According to HSE06, a (010)-oriented film of WSi2C3 (thickness: approx. 14 Å, indexing: ordered cell, substitution: Sn for outermost C) has a density of states N(E) averaged over approximately EF ± 0.2 eV of 0.240 states/eV per atom.
According to PBEsol, the (100) surface plane of tetragonal TiMn2Ga5 [I4/mmm, no. 139] (3.8 Å thin film) has a nearest-neighbor distance averaged over all atoms of 2.568 Å, a film thickness (nucleus to nucleus) of 2.166 Å and a shortest interatomic distance of 2.540 Å.
According to r²SCAN+D3(BJ), a two-dimensional (2D) nanosheet of monoclinic SnZrBr6 [C2/m, no. 12] (1-layer slab) has an electron effective mass of 0.69 m_0.
According to optB86b-vdW, a two-dimensional (2D) nanosheet of monoclinic TiSnPtS6 [Cm, no. 8] (1-layer slab) has a theoretical min. direct gap of 0.841 eV.
At the PBEsol level, the (010) surface plane of monoclinic TbHO2 [P2_1/m, no. 11] (3.6 Å thin film) shows a γ_surf of 0.76 J m-2.
According to r2SCAN, the (100) surface of La2FeAlO6 [I4/m] (5.4 Å film) (remark: not the ground state) has a γ_surf of 1.11 J m-2.
At the mBEEF level, Hf2BN [Cmcm] (remark: doubtful: it includes the strain energy of another functional's geometry) shows an E_form of -1.28 eV/atom.
At the PBE0 level, monoclinic Ba2ThCu2S5 [C2/m, no. 12] shows a theoretical max. energy gap near EF of 2.561 eV and a theoretical gap between the highest occupied and lowest unoccupied levels of 2.561 eV. Experiment gives it a band gap of 1.86 eV (single crystal, single-crystal optical measurement).